First-principles data

With DFT (LDA), we obtain for L21 MgNi2Sb an average volume per atom of 13.6 A^3/atom. Measurements on MgNi2Sb (Fm-3m) find a volume of 13.84 Å³/atom (diffraction). With optB88-vdW, we obtain for cristobalite-type BPO4 (I-4) (+3% biaxial strain in the (100) plane) an average volume per atom of 11.0 A^3/atom. Experiment gives unstrained BPO4 (I-4) a volume of 10.38 Å³/atom (diffraction). Calculations on LuAuGe (P63mc) with SevenNet-0 (machine-learned potential) yield an average volume per atom of 20.4 A^3/atom. Experiment gives it a volume of 19.68 Å³/atom (diffraction). Calculations on antifluorite magnesium germanide (Fm-3m) with DFT (LDA) yield an average volume per atom of 20.8 A^3/atom.